First-principles data

HSE06 hybrid DFT run on AlHo7Ba12O24 (space group #2) finished: atomic volume = 17.2 Å3/atom
r2SCAN+rVV10 run on CsLiSiP2 (space group I-4m2) finished: atomic volume = 22.1 Å3/atom
r2SCAN meta-GGA run on KUTaO6 (space group Cmme) finished: atomic volume = 21.3 Å3/atom
r2SCAN meta-GGA run on In3PH2Te3 (space group #1) finished: atomic volume = 31.1 Å3/atom
HSE06 hybrid DFT run on CsYMgF6 (space group F-43m) finished: atomic volume = 17.0 Å3/atom
r2SCAN meta-GGA run on hexagonal LaBr3 (space group P63/m) finished: atomic volume = 31.8 Å3/atom [experiment: volume = 30.98 Å³/atom (diffraction)]
r2SCAN+rVV10 run on HfNbSCl7 (space group C2) finished: atomic volume = 27.9 Å3/atom
r2SCAN meta-GGA run on BiOBr (space group #62) finished: atomic volume = 22.4 Å3/atom [experiment: BiOBr (P4/nmm): volume = 20.64 Å³/atom (diffraction)]